Computed values

Calculations on InAl2P3 (space group P3m1) with PBE yield a heat of formation of -0.48 eV atom⁻¹. Calculations on an atomically thin sheet of BiSbSTe2 (space group R3m) (number of layers: 1) with MACE-MPA-0+D3(BJ) (machine-learned potential) yield a heat of formation of -0.14 eV atom⁻¹. With LDA, we obtain for Ca9SnGe2O3 (space group P-3m1) (remark: doubtful: it includes the strain energy of another functional's geometry) a heat of formation of -1.89 eV atom⁻¹. Calculations on an atomically thin sheet of PbGeAs2 (space group Cm) (number of layers: 1) with MACE-MPA-0+D3(BJ) (machine-learned potential) yield a heat of formation of 0.30 eV atom⁻¹. Calculations on Ga5P4As (space group Cm) with PBE yield a heat of formation of -0.41 eV atom⁻¹. Calculations on MgZnHg6SeSTe6 (space group R3m) with MACE-MPA-0 (machine-learned potential) yield a heat of formation of -0.31 eV atom⁻¹. With PBEsol, we obtain for ZnCd7Te8 (space group P3m1) a heat of formation of -0.38 eV atom⁻¹. With LDA, we obtain for B20 NiSi (space group P213) (remark: doubtful: it includes the strain energy of another functional's geometry) a heat of formation of -0.50 eV atom⁻¹. When NiSi (Pnma) is measured, the formation enthalpy is -89.6 kJ/mol, or -0.464 eV/atom (298 K). With PET-OMat-S (machine-learned potential), we obtain for Nb3Sb (space group Pm-3n) a heat of formation of -0.26 eV atom⁻¹. With PET-OMAD-S (machine-learned potential), we obtain for SnPbPBr (space group P2/m) a heat of formation of -0.36 eV atom⁻¹. Calculations on Cd3ZnTe2Se2 (space group Cmm2) with PBE+D3(BJ) (remark: doubtful: it includes the strain energy of another functional's geometry) yield a heat of formation of -0.45 eV atom⁻¹. With PBEsol, we obtain for AlGa3As3Sb (space group Pmm2) a heat of formation of -0.27 eV atom⁻¹. Calculations on Sb2Te3 (antimony telluride) (space group Immm) with PBEsol yield a heat of formation of -0.01 eV atom⁻¹. As measured, Sb2Te3 (R-3m) has a formation enthalpy of -56.49 kJ/mol (273 K, metal solution calorimetry). Calculations on LaY2H6F3 (space group R-3m) with PBEsol yield a heat of formation of -1.68 eV atom⁻¹. Calculations on the gallium scandium aluminum oxide Ga2ScAlO6 (space group P1) with SevenNet-0 (machine-learned potential) yield a heat of formation of -2.55 eV atom⁻¹. Calculations on SnGe4STe4 (space group R3m) with r²SCAN (remark: doubtful: it includes the strain energy of another functional's geometry) yield a heat of formation of -0.09 eV atom⁻¹. With PBE, we obtain for BaSi2 (barium disilicide) (space group I4_1/amd) a heat of formation of -0.33 eV atom⁻¹. In the lab, BaSi2 (Pnma) shows a formation enthalpy of -140 kJ/mol (powder, Knudsen effusion vapour pressures). With PBEsol, we obtain for ZrTiO4 (zirconium titanate) (space group P2_1/m) a heat of formation of -3.23 eV atom⁻¹. In experiments on ZrTiO4 (Pbcn), the formation enthalpy is -2024.1 kJ/mol (298 K). With SevenNet-l3i5 (machine-learned potential), we obtain for Pt3Se4Te2 (space group P3m1) (remark: doubtful: it includes the strain energy of another functional's geometry) a heat of formation of -0.35 eV atom⁻¹. With LDA, we obtain for an atomically thin sheet of hafnium titanium tin sulfide Hf2TiSnS8 (space group Pm) (number of layers: 1) (remark: doubtful: it includes the strain energy of another functional's geometry) a heat of formation of -1.25 eV atom⁻¹. With rev-vdW-DF2, we obtain for SrAl4 intermetallic (space group I4/mmm) (remark: doubtful: it includes the strain energy of another functional's geometry) a heat of formation of -0.29 eV atom⁻¹. With PBEsol, we obtain for ZnSnCTe (space group R3m) a heat of formation of 0.41 eV atom⁻¹. With PBE, we obtain for Cd4Se3S (space group P-43m) a heat of formation of -0.62 eV atom⁻¹. Calculations on the iron cobalt telluride FeCoTe2 (space group Imm2) with PBEsol yield a heat of formation of -0.05 eV atom⁻¹.